DFT results

At the PBEsol level, the (010) surface of Al2GeSiO7 (#8) (thickness t = 11.8 Å) shows an ionization potential of 7.13 eV.
At the PBE level, the (110) surface of FeCoPt2 (#47) (thickness t = 4.4 Å) (remark: doubtful: the reference from which the result counts may be unsound) shows a surface energy of 1.11 J/m2.
At the GFN1-xTB (tight binding) level, SiC7 (#215) shows a highest zone-centre vibration of the computed cell of 1225 cm⁻¹ and an energy of mixing from Si and C in the Fd-3m structure of 593.8 meV/atom.
At the LDA level, Pt3Se4Te2 (#156) (remark: doubtful: it includes the strain energy of another functional's geometry) shows a formation energy of -0.40 eV/atom.
Measurements on CdTe (P63mc) find a band gap of 1.47 eV (film, UV-Vis absorption). At the WC level, the (10-10) surface of hexagonal CdTe (thickness t = 4.0 Å) shows a calculated band gap of 1.95 eV.
At the mBJ level, Ca10ZnCdO12 (#12) shows a calculated band gap of 5.19 eV.
At the PBEsol level, the (11-20) surface of ZnFeTe2 (#164) (thickness t = 6.3 Å) (remark: doubtful) shows a surface energy of 0.70 J/m2.
Experimentally, MgZn2O3 (alloy, P63mc) has a band gap of 3.99 eV (film, optical transmission). At the r2SCAN+D3(BJ)-ATM level, the (11-20) surface of MgZn2O3 (#156) (thickness t = 8.2 Å) shows a calculated smallest direct gap of 2.181 eV.